formula  symmetry  case  observed  method  remark  result
Pd4InSi(103) slab  No. 62  -  -  PBEsol  -  surface energy 1.52 J/m²
NaZn2GaSe4  No. 82  -  -  r2SCAN+rVV10  -  net moment 0.00 μB per atom
Cu2MgSnS4  I-42m  -  -  HSEsol  -  net moment 0.00 μB per atom
FeIrO4(310) slab  No. 109  -  -  r2SCAN  -  surface energy 1.51 J/m²
Th2B2C3  C2/m  -  -  r2SCAN  -  energy of formation -0.54 eV per atom
β-NaFeO2-type MgSiN2  -  -  band gap 5.6 eV (X-ray emission and absorption)  DD-RSH-CAM  -  theoretical band gap 6.48 eV
klockmannite CuSe  No. 194  -  -  the RPA on a reaction (on r2SCAN's orbitals, with some energies from r2SCAN)  from its rivals  mean voltage with Li down to 0.05 V by the RPA 1.59 V
Fe3(SO4)4·2H2O  No. 14  -  -  r2SCAN+U  -  shear modulus 39 GPa; Young's modulus 94 GPa
SiP  No. 160  -  SiP (Cmc21): formation enthalpy -15 kcal/mol  the RPA on formation and cohesion (on r2SCAN's orbitals)  -  formation energy by the RPA -0.17 eV per atom; cohesive energy by the RPA 4.08 eV per atom
Ni3(O2)4  No. 148  -  -  r2SCAN  -  volume 9.1 Å³ per atom
Fe2MnGa  No. 139  -  -  r2SCAN  -  volume 13.1 Å³ per atom
Pd5InSi  P4/mmm  -  -  r2SCAN  -  volume 15.7 Å³ per atom
sulvanite Cu3NbS4  No. 215  -  volume 20.80 Å³/atom (294 K, diffraction)  r2SCAN  -  volume 20.6 Å³ per atom
Bi2CoFeO6(11-2) slab  No. 8  -  -  r2SCAN  may be polar  surface energy 0.83 J/m²
MgTiN2  No. 166  -  -  r2SCAN  -  net moment 0.00 μB per atom
KAl2(PO4)2F·4H2O  No. 32  -  volume 9.66 Å³/atom (diffraction)  r2SCAN+rVV10  -  volume 9.5 Å³ per atom
PbSiF6(01-12) slab  No. 148  -  -  r2SCAN  -  surface energy 0.19 J/m²
V2GeN  No. 194  -  -  r2SCAN  -  volume 11.9 Å³ per atom
Tl2HfS3(001) slab  No. 11  -  -  r2SCAN  -  surface energy 0.10 J/m²
(NH4)2(HSO4)(H2PO4)  P21  -  -  r2SCAN+rVV10  -  bulk modulus 26 GPa
InAl2P3  No. 9  -  -  r2SCAN  -  electronic permittivity by r2SCAN 8.01
Ti7Ni3(001) slab  No. 123  no spin  -  r2SCAN  -  surface energy 2.13 J/m²
Cu2Mn3O8  No. 12  -  volume 10.04 Å³/atom (diffraction)  HSE06  -  volume 10.0 Å³ per atom
La3AlO6  Cmc21  -  -  r2SCAN  -  shear modulus 49 GPa; Young's modulus 130 GPa